Simulation summary

With vdW-DF2, we obtain for potassium silver indium selenide (K$_2$AgIn$_3$Se$_6$) (C2/c) a volume of 34 Å³ per atom. Measurements on it find a volume of 29.69 Å³/atom (293 K, diffraction).
Calculations on rock-salt SmS (Fm$\bar{3}$m) (4f states included as valence states) with DFT-LDA yield a longitudinal velocity of sound of 4.56 km/s, a shear-wave speed of 2.74 km/s and a Debye temperature (Θ$_D$) of 311 K. When it is measured, the longitudinal speed of sound is 4171 m/s (NaCl type, polycrystal), the transverse speed of sound is 2533 m/s (NaCl type, polycrystal) and the Debye temperature is 268 K (NaCl structure, from elastic constants).
With DFT (PBE), we obtain for kosmochlor (NaCrSi$_2$O$_6$) (remark: in its own antiferromagnetic order) a magnetic moment of 0.0 μB per atom.
Calculations on chalcopyrite CdSnAs$_2$ with HSE06 hybrid DFT yield a Debye temperature (Θ$_D$) of 239 K. As measured, CdSnAs2 (I-42d) has a Debye temperature of 223 K (from elastic constants).